Calculated properties

PET-OMat-S (machine-learned potential) gives ScV2N2Br (P-6m2) (uniaxially strained by +4.5% along [1-100], zero transverse strain) a strain energy of 17.84 meV atom⁻¹ and an applied uniaxial stress (σ > 0 for tension) of 8.829 GPa.
PBE+D3(BJ) gives WMoSe4 (P-6m2) (-0.8% biaxial strain in the (0001) plane) a frequency of the lowest Γ-point optical mode (negative values denote imaginary frequencies) of 29.11 cm-1, a mean high-frequency relative permittivity of 13.70 and a mean long-wavelength refractive index of 3.701.
LDA gives a 2D slab of WSeTe a theoretical band-gap energy of 1.26 eV.
LDA gives BSbO4 (I-4) (remark: doubtful) an orientationally averaged effective hole mass (harmonic average) of 3.370 m_0.
RPBE gives CrCoBr4 (Cmmm) (P = 2 GPa) a net spin moment of 0.17 μ_B/atom.
PBEsol gives Li2MgSn (P6_3/mmc) (constrained to the Li2MgPb lattice) a compression modulus of 28 GPa.
PET-MAD-S 1.6 (machine-learned potential) predicts that WTi3Si4 (Pmm2) (remark: without LO-TO splitting) has a maximum zone-center phonon frequency (no LO-TO splitting) of 429 cm-1.
PBE predicts that MgAg4Sn (F-43m) (on the lattice of MgCu4Sn) has a theoretical band-gap energy of 0.00 eV.
PBEsol gives ordered In0.5Ga0.5Sb (P3m1) (remark: doubtful) a C44 of 19.62 GPa, an isotropic Poisson ratio (VRH) of 0.278, an empirical-model Hv of 3.599 GPa, a polycrystalline longitudinal sound velocity of 3.712 km/s, a vt (polycrystal) of 2.057 km/s and a ΘD (elastic) of 215.9 K.
PBE+D3(BJ) gives Ti3ReS8 (Pmm2) a calculated density of 4.542 g/cm^3, a nearest-neighbor distance averaged over all atoms of 2.400 angstrom, an a of 3.227 angstrom, a unit cell dimension b of 11.76 angstrom, a c lattice constant of 5.650 angstrom and a mean distance d_avg of the 6 nearest atoms from the Ti site of 2.415 angstrom.
GFN1-xTB (tight binding) gives wurtzite AlP (P63mc) a C44 of 30.78 GPa.
PBE predicts that HfZr2TiSi4 (Pmm2) (remark: doubtful: it includes the strain energy of another functional's geometry) has a ΔHf of -0.50 eV/atom.
LDA gives ordered InSe0.5S0.5 (R3m) (remark: without LO-TO splitting) a maximum zone-center phonon frequency (no LO-TO splitting) of 271 cm-1.
r2SCAN gives Co4HfTiGe4 (Cmmm) a volume per atom of 14.0 Å^3/atom.
r2SCAN+D3(BJ) predicts that PbHgTe2 (R3m) (+1.2% biaxial strain in the (0001) plane) has an orientationally averaged effective hole mass (harmonic average) of 0.441 m_0, a strain energy of 1.936 meV atom⁻¹ and a mean in-plane normal stress in the tension-positive convention of 0.681 GPa.
PET-MAD-S 1.6 (machine-learned potential) predicts that Ga2AlAs2Sb (Imm2) (+1.5% uniaxial strain along [100]) has a volume per atom of 25.1 Å^3/atom.
PBEsol gives AlSi2TaO8 (I-4m2) a ΔHf of -2.84 eV/atom.
PBE gives ordered Na0.5Li0.5AgTe (P-3m1) an orientationally averaged effective hole mass (harmonic average) of 0.186 m_0.
PBEsol predicts that CaSbBr (Fdd2) has a mean density of states in a window of roughly ±0.2 eV centred on EF of 0.347 states/eV per atom.
rev-vdW-DF2 gives Ca3SnI8 (P3m1) a calculated density of 4.311 g/cm^3, a nearest-neighbor distance averaged over all atoms of 3.149 angstrom, an a of 4.469 angstrom, a c lattice constant of 27.94 angstrom and a mean distance d_avg of the 6 nearest atoms from the Ca site of 3.132 angstrom.
PBE gives SiC (Cm) a mean density of states in a window of roughly ±0.2 eV centred on EF of 0.155 states/eV per atom.
LDA predicts that B2 TiNi (Pm-3m) has a volume per atom of 12.7 Å^3/atom. In experiments on TiNi (P21/m), the volume is 13.64 Å³/atom (diffraction).
PET-OMat-S (machine-learned potential) gives MnFePtNi5 (Amm2) a volume per atom of 11.9 Å^3/atom.
PBE predicts that ε-FeSi (P213) has an a of 4.444 angstrom, a calculated density of 6.351 g/cm^3, a nearest-neighbor distance averaged over all atoms of 2.272 angstrom, a minimum first-shell distance around Si of 2.272 angstrom and a d_max from Si to its first coordination shell of 2.755 angstrom. When it is measured, a = 4.495 Å (cubic B20, X-ray diffraction) and the density is 6.17 g/cm³.
r2SCAN predicts that Fe3Al (Fm-3m) has a mean density of states in a window of roughly ±0.2 eV centred on EF of 0.932 states/eV per atom, an average Fermi velocity of 3.098 10⁵ m/s, a spin polarization P close to the Fermi level of -63.32 % and a maximum spin magnetic moment on a single atom of 2.599 μB. Experiment gives it an ordered moment of 2.14 μB (D03, for Fe, the other Fe site, not Fe1).
PBE0@PBE gives GeZrSi2O8 (I-4m2) a theoretical band-gap energy of 3.57 eV.
PBEsol predicts that Ca2MgPdCd (Imm2) (constrained to the Ca2MgPdZn lattice) has a mean density of states in a window of roughly ±0.2 eV centred on EF of 0.580 states/eV per atom.
SCAN gives Ge2Sc2Te5 (P-3m1) (P-3m1 order with 0% unlike pairs) a mean density of states in a window of roughly ±0.4 eV centred on EF of 0.488 states/eV per atom.
PBE gives CaCrO4 (I4_1/amd) (+0.75% equibiaxial strain in (001)) an electron effective mass m* of 1.42 m_0.
PET-OMat-S (machine-learned potential) gives RuCo (Pm-3m) a volume per atom of 12.5 Å^3/atom.
LDA gives a sheet of VSeTe (+3% uniaxial strain in its plane, at right angles to a shortest lattice vector, other dimensions held) a mean density of states in a window of roughly ±0.2 eV centred on EF of 0.835 states/eV per atom, a spin polarization P close to the Fermi level of -8.99 % and a maximum spin magnetic moment on a single atom of 0.504 μB.
HSE06 gives CuSbS2 (C2/c) a theoretical band-gap energy of 1.83 eV. Experiment gives CuSbS2 (Pnma) an optical gap of 1.5 eV (surface oxidised to antimony oxide, optical measurements).